DFT results

Li2MgBi (P4/mmm, #123) by r2SCAN -> density of states within about 0.4 eV of the Fermi energy 0.220 states/eV per atom
ordered Ga0.2Al0.8Sb (Cm, #8) by HSE03 -> computed widest DOS gap near the Fermi level EF 1.480 eV, computed energy of the lowest unoccupied state relative to the highest occupied state 1.480 eV; vs expt.: Ga0.2Al0.8Sb (alloy, F-43m): band gap = 1.49 eV (300 K, cast ingot, p-type 8.6e17 to 2.8e18 cm-3, optical)
ordered Ga0.75Al0.25Sb0.5As0.5 (Pm, #6) by r2SCAN (remark: doubtful) -> hole eff. mass (directional harmonic avg.) 0.279 m₀
Ga3Al3As2N4 (Cm) by PET-OMAD-S (machine-learned potential) -> incompressibility 134 GPa
ZnSiO3 (C2/m), (100) surface, 19.9 Å film by revPBE -> E_vac − E_CBM 4.55 eV
(010) ordered Mg0.25Zn0.75O surface (Amm2, #38), 11.7 Å film by HSE06@PBE (remark: doubtful: the k-points may have missed a band edge, or a crossing of bands) -> ionization potential 6.36 eV
(110) VMn surface (Pm-3m, #221), 15.9 Å film by PBEsol (remark: doubtful) -> work function 4.85 eV
gamma-GaSe (R3m, #160) by r²SCAN+D3(BJ) -> atomic volume 24.5 Å³ per atom; vs expt.: GaSe (P63/mmc): volume = 24.13 Å³/atom (diffraction)
HfSnO4 (Cm, #8), neutral oxygen-site vacancy (site 2 of 8), 36-atom cell by PBEsol -> mean outward displacement of first-shell atoms from the defect site 0.019 Å, maximum displacement of a host atom from its unrelaxed position 0.140 Å
C49 TiSi2 (Cmcm, #63), neutral titanium-site vacancy, 30-atom cell by PBEsol -> density of states within about 0.4 eV of the Fermi energy 0.283 states/eV per atom
LaRu2Al2B (P4/mmm, #123), platinum replacing ruthenium, 1 in 8 by r2SCAN -> density of states within about 0.4 eV of the Fermi energy 0.359 states/eV per atom
ordered Ga0.75Al0.25As (P3m1, #156) by HSE06 -> computed widest DOS gap near the Fermi level EF 1.518 eV, computed energy of the lowest unoccupied state relative to the highest occupied state 1.518 eV; vs expt.: Ga0.75Al0.25As (alloy, F-43m): band gap = 1.81 eV (film, 300 K, direct, reflectivity)
YNi2Si2 (I4/mmm, #139), copper replacing nickel, 10% Cu by LDA -> density of states within about 0.4 eV of the Fermi energy 0.539 states/eV per atom
V4ON3 (Pm-3m) by r2SCAN -> E_form -1.29 eV atom⁻¹
(100) LiBiSeTe surface (Pmn2_1, #31), 4.5 Å film by optB88-vdW (remark: doubtful: it includes the strain energy of another functional's geometry) -> surface energy 0.26 J/m2
Ge3Si3N8 (Cc) by PBEsol -> unit cell dimension a 8.013 Å, b-axis length 13.87 Å, lattice parameter c 5.777 Å, β angle of the conventional unit cell 90.62 degrees
TiSnSe3S, 2D sheet by PET-MAD-S 1.6 (machine-learned potential) -> E_form -0.85 eV atom⁻¹
ThGe2 (Cmmm, #65), barium replacing thorium, 10% Ba by r2SCAN -> density of states within about 0.4 eV of the Fermi energy 0.341 states/eV per atom
FeC2N2Te2 (C2/m), sheet, 2 layers by rev-vdW-DF2 (remark: doubtful) -> cleavage energy 0.27 J/m2
WCrTe4 (P-6m2), neutral Te interstitial, 24-atom cell, from the pure elements by rev-vdW-DF2 -> defect formation energy 1.54 eV
AgCuGeSe3 (Cm, #8) by PBE -> density of states within about 0.2 eV of the Fermi energy 0.165 states/eV per atom
Hf2TiNb3N6 (P3m1), O substituting for N (site 3 of 6), 4.17% O by PBE -> density of states within about 0.4 eV of the Fermi energy 0.326 states/eV per atom
Ag5Pb2O6 (P-31m, #162), indium replacing silver (3-fold site), 1 in 10 by PET-MAD-S 1.6 (machine-learned potential) -> substitution energy -1.46 eV
(11-20) CuPt-ordered In0.5Ga0.5Sb surface, 6.7 Å film by LDA -> ionization potential 4.76 eV
(110) TiAuAg2 surface (P4/mmm, #123), 7.1 Å film by PBE -> density of states within about 0.2 eV of the Fermi energy 0.797 states/eV per atom, spin polarization near the Fermi level 39.48 %, maximum site-projected spin moment 1.197 μ_B
hexagonal NbSi2, arsenic replacing silicon, 16.7% As by r2SCAN -> density of states within about 0.4 eV of the Fermi energy 0.281 states/eV per atom
(010) monoclinic HfO2 surface (P2_1/c, #14), 5.2 Å film by LDA (remark: doubtful: it includes the strain energy of another functional's geometry) -> surface energy 3.01 J/m2
ordered ZnSe0.5Te0.5 (P-4m2, #115) by Stillinger-Weber (force field) -> GH 31.72 GPa, Young's modulus (Voigt–Reuss–Hill average) 83.41 GPa, elastic stiffness constant C11 126.3 GPa, elastic stiffness constant C12 46.76 GPa, elastic stiffness constant C13 57.44 GPa, elastic stiffness constant C33 101.6 GPa
L21 Co2NiGe by PBEsol (remark: without LO-TO splitting) -> highest phonon wavenumber at q = 0 (without LO–TO splitting) 271 cm-1
(100) MnP-type IrSi surface, 8.3 Å film by PBEsol -> density of states within about 0.2 eV of the Fermi energy 0.626 states/eV per atom
CaH2O2 (P-3m1) by r²SCAN+D3(BJ) -> unit cell dimension a 3.571 Å, lattice parameter c 4.749 Å; vs expt.: a = 3.593 Å (portlandite, cadmium iodide type)
(0001) hexagonal VSi2 surface, 8.4 Å film by BLYP -> density of states within about 0.2 eV of the Fermi energy 0.624 states/eV per atom, spin polarization near the Fermi level -9.64 %, maximum site-projected spin moment 1.127 μ_B